Computed values

When SnMoSe4 (P-6m2, no. 187) is calculated with DFT-LDA, the atomic volume is 21.6 A^3/atom.
When LiGa3 (Pm-3m) is calculated with r2SCAN meta-GGA (remark: doubtful), the mean Fermi velocity ⟨v_F⟩ is 13.43 10⁵ m/s.
When SnTiO3 (Amm2, no. 38) is calculated with DFT (PBEsol), the atomic volume is 12.4 A^3/atom.
When ordered AlP0.25As0.5Sb0.25 (Amm2, no. 38) is calculated with GFN1-xTB (tight binding), the highest Gamma-point phonon wavenumber of the calculated cell is 429.7 cm-1 and the energy relative to the ordered Pmm2 structure is 4.204 meV atom⁻¹.
When Ti7Cu3Al4 (P4mm, no. 99) is calculated with DFT (PBE), the formation energy from the elements is -0.27 eV per atom.
When V2SbAsS6 (Cm, no. 8) (in the unit cell of V2PAsS6) is calculated with PBE+D3(BJ), the average nearest-neighbour interatomic distance is 2.376 Å and the average distance from the Sb site to its 3 nearest neighbors is 2.416 Å.
In experiments on SnSSe (alloy, P-3m1), the band gap is 1.59 eV (nanostructure, diffuse reflectance). We ran DFT-LDA on 1T-SnSSe (under uniaxial strain of +3.6% in the [11-20] direction, other dimensions fixed) and found that its calculated band-gap energy is 0.39 eV.
We ran r2SCAN meta-GGA on Hf3Ge2 (P4/mbm) (+3.6% uniaxial strain along [110], other dimensions held) and found that its density of electronic states g(E) within roughly 0.2 eV on either side of the Fermi level is 0.608 states/eV per atom, its strain-induced change in total energy is 17.85 meV atom⁻¹ and its uniaxial tensile stress (negative in compression) is 8.022 GPa.
We ran DFT (PBEsol) on ordered Hf0.25Zr0.75O2 (P2, no. 3) and found that its formation energy from the elements is -3.55 eV per atom.
Measurements on La (P63/mmc) find a bulk modulus of 24.3 GPa (dhcp). We ran DFT-LDA on dhcp La (P63/mmc, no. 194) (P63/mmc symmetry prior to optimization) and found that its B_0 is 30 GPa.
When ordered Hf0.25Ti0.75O2 (Pm, no. 6) (+2% (001) biaxial strain) is calculated with PET-OMAD-S (machine-learned potential), the atomic volume is 17.6 A^3/atom.
We ran PBEsol+D3(BJ) on ordered CdSe0.5Te0.5 (Cm, no. 8) (+2% (001) biaxial strain) and found that its calculated lowest direct band-gap energy E_dir is 0.319 eV.
As measured, GeSb4Te7 (P-3m1) has a formation enthalpy of -135.32 kJ/mol (layered tetradymite-like, 298 K, silver-saturated, extrapolated from 455-505 K, EMF of galvanic cells). When hexagonal GeSb4Te7 (P-3m1) is calculated with rVV10, the formation energy from the elements is -0.12 eV per atom.
We ran PET-OMAD-S (machine-learned potential) on β-tin Si (I41/amd) (+2.4% uniaxial strain along [110], other dimensions held) and found that its lowest Γ-point phonon frequency excluding acoustic modes (imaginary reported as negative) is 135.3 cm-1.
We ran DFT-LDA on PbSnSSe (Pmm2, no. 25) (biaxially strained by -2.25% in the (001) plane, cell otherwise fixed) and found that its calculated band-gap energy is 0.00 eV.
When Sr2TiSnO6 (I4/m, no. 87) (uniaxial strain ∥ [001]: +0.8%) is calculated with DFT (PBEsol), the average Poisson strain is -0.239 %.
We ran DFT (PBE) on a two-dimensional crystal of GaGe2SbS5 (remark: doubtful) and found that its IP is 5.66 eV.
We ran MS2 on LaH2F (P6/mmm, no. 191) and found that its calculated band-gap energy is 2.89 eV.
We ran rigid-ion Morse (force field) on SrNiSi2O6 (C2/c, no. 15) and found that its atomic volume is 11.7 A^3/atom.
When Sr2ZrRuO6 (I4/m, no. 87) is calculated with DFT (PBEsol), the formation energy from the elements is -2.67 eV per atom.
When Ag5CuSn2 (Pmm2, no. 25) is calculated with DFT (PBE), the formation energy from the elements is 0.02 eV per atom.
We ran DFT (PBE) on Cu3Au-type Nb3Si (remark: without LO-TO splitting) and found that its highest phonon wavenumber at q = 0 (without LO–TO splitting) is 280 cm-1.
When YScO3 (amorphous) is measured, the band gap is 6.0 eV (film). When YScO3 (P63/mmc, no. 194) (+2.4% (10-10) biaxial strain) is calculated with HSE06 hybrid DFT, the calculated band-gap energy is 4.86 eV.
When Sr2OI2 (Cmmm, no. 65) is calculated with SevenNet-0+D3(BJ) (machine-learned potential), the B_0 is 33 GPa.